Calculated properties

compound & space group & functional & remark & result & expt. \\
\hline
Cd2Y & P6/mmm & DFT-r2SCAN & - & maximum ρλ over the transport axes 16.3 ×10⁻¹⁶ Ω m²; transport spin polarization 13 % & - \\
GdLa3N4 & P1 & r²SCAN shifted to the HSE06 gap & - & refractive index extrapolated to infinite wavelength 2.87; high-frequency dielectric constant 8.22; RI at 589 nm 3.40; birefringence in the long-wavelength limit 0.248; optical birefringence at 589 nm 0.257; threshold energy for direct absorption of 1 per micrometer 1.64 eV & - \\
Cu4PdPt15 & P4/mmm & DFT-r2SCAN & - & average Bader volume per Pd atom 13.4 Å^3; average Bader volume per Pt atom 15.9 Å^3; average Bader volume per Cu atom 9.8 Å^3 & - \\
CuGaPdPt & F-43m & DFT-r2SCAN & - & PDOS(E_F) of palladium 4d orbitals per eV per atom of Pd 0.35; PDOS(E_F) of platinum 5d orbitals per eV per atom of Pt 0.37; PDOS(E_F) of copper 3d orbitals per eV per atom of Cu 0.12; PDOS(E_F) of gallium 4s orbitals per eV per atom of Ga 0.060; PDOS(E_F) of gallium 4p orbitals per eV per atom of Ga 0.42 & - \\
Ga2MgSc3 & P4/mmm & DFT-r2SCAN & - & V/N 20 Å^3/atom & - \\
CaGa4Sr & Imm2 & DFT-r2SCAN & - & per-atom electron population of the occupied Ga(4s) states 1.2; centre of gravity of the occupied Ga 4s states with respect to the Fermi energy -6.77 eV; per-atom electron population of the occupied Ga(4p) states 2.5; centre of gravity of the occupied Ga 4p states with respect to the Fermi energy -2.95 eV & - \\
Tl3Cr2NpSe6 & C2/m & r²SCAN+rVV10 & - & average Bader volume per Tl atom 28.9 Å^3; average Bader volume per Cr atom 11.4 Å^3; average Bader volume per Np atom 20.9 Å^3; average Bader volume per Se atom 28.6 Å^3 & - \\
Bi3LaTe6 & P2_1/m & r²SCAN+rVV10 & - & V/N 36 Å^3/atom & - \\
CdCsPbRb & P2_1/m & r²SCAN shifted to the HSE06 gap & - & calculated excess of the optical onset over the energy gap 0.25 eV; threshold energy for direct absorption of 10 per micrometer 1.49 eV; coefficient of direct absorption for 589 nm light 66 per μm; maximum theoretical PV efficiency for a 0.5-micrometer-thick absorber (direct absorption only) 14.2 % & - \\
ErPtF7 & P21/c & DFT-r2SCAN & 4f levels left out & energy above hull (E_hull) 0.0 meV per atom; crystal density 6.71 g cm⁻³; heat of formation with spin-orbit effects included -2.878 eV per atom & - \\
Sr2MgPd4Ga3 & P-4m2 & DFT-r2SCAN & - & optical dielectric constant (real part, 633 nm) -12; optical dielectric constant (imaginary part, 633 nm) 10 & - \\
BaPtSb2 & Cmcm & r²SCAN+rVV10 & - & interband imaginary permittivity ε″ at 3 eV 10; interband imaginary permittivity ε″ at 5 eV 7.2 & - \\
La2PdGe2 & C2/m & DFT-r2SCAN & - & optical dielectric constant (real part, 633 nm) 6.4; optical dielectric constant (imaginary part, 633 nm) 17 & - \\
Cs2RbScBi2 & Ibam & r²SCAN+rVV10 & - & per-atom electron population of the occupied Cs(5p) states 6.0; Cs 5p-band center vs. VBM (occupied states) -9.89 eV; per-atom electron population of the occupied Rb(4p) states 6.0; Rb 4p-band center vs. VBM (occupied states) -12.41 eV; per-atom electron population of the occupied Sc(3d) states 1.6; Sc 3d-band center vs. VBM (occupied states) -1.05 eV & - \\
SbSe3V & Pnma & r²SCAN+rVV10 & - & first-order pressure coefficient of the electronic gap 1.3 meV/GPa; calculated band-gap deformation potential dE_g/d ln V -0.04 eV; calculated V(∂E_g^dir/∂V) -0.16 eV; normalized volume derivative of the magnetic moment, (V/M)(dM/dV) 0.21; bulk modulus of elasticity 32.9 GPa & - \\
nickel phosphorus trisulfide & R-3 & r²SCAN+rVV10 & - & K/G 1.63; speed of longitudinal sound waves 4.65 km s⁻¹; transverse sound velocity 2.70 km s⁻¹; v_m 3.00 km s⁻¹; Debye temperature θ_D 337 K; amorphous limit of the lattice thermal conductivity 0.80 W/(m K) & NiPS3 (layered van der Waals honeycomb, C2/m): Debye temperature = 210 K (single crystal, calorimetric, specific heat) \\
La3Rh2Si4 & C2/m & DFT-r2SCAN & - & wavelength of the reflectance dip 580 nm; R at the reflectance dip 42 % & - \\
NbRu6Sc5 & Immm & DFT-r2SCAN & - & PDOS(E_F) of scandium 3d orbitals per eV per atom of Sc 0.41; PDOS(E_F) of niobium 4d orbitals per eV per atom of Nb 0.57; PDOS(E_F) of ruthenium 4d orbitals per eV per atom of Ru 0.40 & - \\
monoclinic thallium gallium diselenide & C2/c & r²SCAN+rVV10 & - & V/N 28 Å^3/atom & volume = 28.00 Å³/atom (diffraction) \\
RbSrNbSe4 & P21/m & DFT-HSE06 & - & calculated direct gap E_g^dir 2.43 eV; calculated band gap with SOC 2.39 eV & - \\
Sr2GdMoO6 & P21/c & r²SCAN+U & - & shear modulus G 65.8 GPa; E 171 GPa; negative ratio of transverse to axial strain 0.30; crystal density 6.14 g cm⁻³; bulk modulus of elasticity 142 GPa; universal elastic anisotropy index 0.29 & - \\
SrPaMo2O8 & I-4 & r²SCAN+U shifted to the HSE06 gap & - & calculated excess of the optical onset over the energy gap 0.03 eV; threshold energy for direct absorption of 10 per micrometer 1.86 eV; coefficient of direct absorption for 589 nm light 23 per μm; maximum theoretical PV efficiency for a 0.5-micrometer-thick absorber (direct absorption only) 32.0 % & - \\
BaPd3Ge2 & P6/mmm & DFT-r2SCAN & - & PDOS(E_F) of barium 5d orbitals per eV per atom of Ba 1.28; PDOS(E_F) of palladium 4d orbitals per eV per atom of Pd 0.30; PDOS(E_F) of germanium 4s orbitals per eV per atom of Ge 0.10; PDOS(E_F) of germanium 4p orbitals per eV per atom of Ge 0.56 & - \\
Hf3Mn8V & Cm & DFT-r2SCAN & - & DOS at E_F 0.62 per eV per atom & - \\